Computed values

A neutral boron antisite on the sulfur site in B2 Nb4 S1 Sn1 in P-6m2 (32-atom cell) was studied in HSE06 (remark: doubtful: the average over energy may be far from the value at the Fermi level itself, and can even change the other way), where its average DOS within approximately ±0.4 eV of the Fermi level equals 0.326 states/eV per atom.
Within LDA, VMoMn4 in F-43m is found to have an average DOS within approximately ±0.4 eV of the Fermi level of 1.440 states/eV per atom.
K substituting for Ba in Ba4Zn4N in I4/mmm (1 in 16) was studied in HSE03, where its average DOS within approximately ±0.4 eV of the Fermi level equals 0.653 states/eV per atom.
Within LDA, a substitutional nickel impurity at the platinum site in Ba2 Pt1 Zn2 in C2/m (1 in 6) is found to have an average DOS within approximately ±0.4 eV of the Fermi level of 0.622 states/eV per atom.
Within LDA, a neutral tellurium antisite on the indium site (site 1 of 2) in In2 Ni1 Te4 in I-4 (35-atom cell) is found to have an average DOS within approximately ±0.4 eV of the Fermi level of 0.705 states/eV per atom.
Within LDA, NpSb in Fm-3m is found to have an average DOS within approximately ±0.4 eV of the Fermi level of 3.727 states/eV per atom, a spin polarisation in the vicinity of the Fermi level of 93.22 % and a largest atomic spin magnetic moment of 3.721 Bohr magnetons. In experiments on it, the ordered moment is 2.5 μB (polycrystal, for Np).
A neutral Mg-on-Sr antisite in Sr2MgGa3Sn4 in P-4m2 (30-atom cell) was studied in r2SCAN, where its average DOS within approximately ±0.4 eV of the Fermi level equals 0.344 states/eV per atom.
A neutral antimony antisite on the magnesium site (site 2 of 5) in Mg15 Sb1 in P-6m2 (48-atom cell) was studied in r²SCAN+rVV10, where its average DOS within approximately ±0.4 eV of the Fermi level equals 0.393 states/eV per atom.